Computed values

Q: What does optB88-vdW give for Mg2GeSe4 (space group Fd-3m)?
A: The atomic volume is 24 Å^3/atom.

Q: What does PET-MAD-S 1.6 (machine-learned potential) give for Sc6BC (space group P2/m) (biaxially strained by -0.8% in the (001) plane)?
A: The atomic volume is 20 Å^3/atom.

Q: What does DFT-r2SCAN give for ZrAl3-type Pd3In (space group I4/mmm) (biaxially strained by -1% in the (110) plane)?
A: The atomic volume is 16 Å^3/atom.

Q: What does DFT-PBEsol give for ordered In0.2Ga0.8As (space group Cm)?
A: The atomic volume is 24 Å^3/atom.

Task: estimate the DFT-r2SCAN result for PbCd2Se3 (space group P3m1).
Answer: atomic volume 32 Å^3/atom

Task: estimate the SevenNet-0 (machine-learned potential) result for SrNbO3 (space group P63mc) (at 15 GPa).
Answer: atomic volume 13 Å^3/atom
Measurements on SrNbO3 (Pnma) at ambient pressure find a volume of 13.07 Å³/atom (diffraction).

Q: What does HSE06+D3(BJ) give for C18H10Cl2N2O4 (space group P21/c) (at 6 GPa)?
A: The atomic volume is 8 Å^3/atom.
As measured, C18H10Cl2N2O4 (P21/c) at ambient pressure has a volume of 10.73 Å³/atom (305 K, diffraction).

Task: estimate the DFT-HSE06 result for ordered W0.75Mo0.25O3 (space group I4mm) (biaxially strained by -1% in the (110) plane).
Answer: atomic volume 14 Å^3/atom

Q: What does GFN1-xTB (tight binding) give for Pb5ZnSe3Te3 (space group P3m1)?
A: The atomic volume is 27 Å^3/atom.

Task: estimate the SevenNet-l3i5 (machine-learned potential) result for V2WC2 (space group Cmc21).
Answer: atomic volume 10 Å^3/atom

Task: estimate the PET-OMAD-S+D3(BJ) (machine-learned potential) result for In2Ga3As2Sb3 (space group R3m).
Answer: atomic volume 27 Å^3/atom

Task: estimate the DFT-r2SCAN result for MoAl2SbO8 (space group Cmmm) (remark: not the ground state).
Answer: atomic volume 10 Å^3/atom

Task: estimate the PET-MAD-S 1.6 (machine-learned potential) result for SrLi6F8 (space group R-3).
Answer: atomic volume 10 Å^3/atom

Task: estimate the DFT (LDA) result for θ-TaN (space group P-6m2) (-3.6% biaxial strain in the (10-10) plane).
Answer: atomic volume 10 Å^3/atom
Measurements on unstrained TaN (P-6m2) find a volume of 10.78 Å³/atom (diffraction).

Q: What does SevenNet-0 (machine-learned potential) give for Ba9Ge4O (space group I4/m) (+0.5% uniaxial strain along [001])?
A: The atomic volume is 37 Å^3/atom.

Q: What does DFT-PBEsol give for Zr2Hf2C3N (space group R-3m)?
A: The atomic volume is 12 Å^3/atom.